DFT results

Formula & Symmetry & Case & Method & Remark & Result & experiment \\
\hline
Ti$_2$In & I4/mmm & Zn substitutional on In (ZnIn), sublattice concentration 1/9 & PET-OMat-S (machine-learned potential) & - & substitution energy 0.14 eV & - \\
Sc$_2$In$_3$AlN$_6$ & P31m & Si substitutional on N (SiN) (next to 3 In and 1 Sc), sublattice concentration 1/18 & MS2 & - & net spin moment of the cell 1 μB; largest spin moment on one atom 0.171 μB & - \\
hexagonal diamond Si & P63/mmc & - & r2SCAN0 & - & calculated widest gap near the Fermi level 1.721 eV; calculated gap between filled and empty levels 1.721 eV & band gap = 1.2 eV (4-layer polytype, optical transmission) \\
Fe$_3$Pt$_4$Ni$_2$(100) surface & C2/m & 3.9 Å thick film & PBEsol+DMFT & - & largest lasting moment of a d shell in the paramagnet 2.949 μB; largest instantaneous moment of a d shell 3.056 μB & - \\
Y2Rh3Au & R-3m & neutral Y vacancy, 24-atom cell, from the pure elements & r2SCAN & - & defect formation energy 1.94 eV & - \\
Pt$_3$Ni & - & (100) film, ≈8 Å thick, Ni → Co substitution at the outermost Ni sites & HSE06 & doubtful & work function 5.21 eV & - \\
Al$_2$Ga$_2$P$_3$Sb & Cm & - & r2SCAN & - & volume 22.3 Å³/atom & - \\
CuPN$_2$ & I-42d & Mo substitutional on P (MoP), 6.25% Mo doping & HSE06 & - & calculated widest gap near the Fermi level 1.812 eV; calculated gap between filled and empty levels 1.812 eV; net spin moment of the cell 1 μB & - \\
VMo$_4$(100) surface & C2/m & 12.6 Å thick film & HSE06 & doubtful: it includes the strain energy of another functional's geometry & surface energy 3.21 J/m2 & - \\
Mn6CN2 & P-31m & neutral Mn vacancy, 27-atom cell & LDA & - & density of states within about 0.4 eV of the Fermi level 1.021 states/eV per atom; spin polarisation near the Fermi level 14.82 %; net spin moment of the cell 29.84 μB; largest spin moment on one atom 2.011 μB & - \\
chalcopyrite CuBSe2 & I-42d & Ge substituting for Cu, 1 in 10 & r2SCAN+D3(BJ)-ATM & - & calculated widest gap near the Fermi level 0.704 eV; calculated gap between filled and empty levels 0.030 eV & - \\
ThCuAsO & P4/nmm & - & r2SCAN & - & volume 16.6 Å³/atom & - \\